CaCu$_3$Zn$_2$ (P6/mmm, no. 191) / DFT-PBEsol / volume: 15.3 Å3/atom
ScInPb$_6$ (Fm-3m, no. 225) / r2SCAN+rVV10 / volume: 28.1 Å3/atom
W3O6(BO3)2 (Cm) / DFT-r2SCAN / volume: 13.8 Å3/atom
tetragonal SiS2 (I-42d) / DFT-r2SCAN / volume: 22.4 Å3/atom [expt.: volume = 21.34 Å³/atom (diffraction)]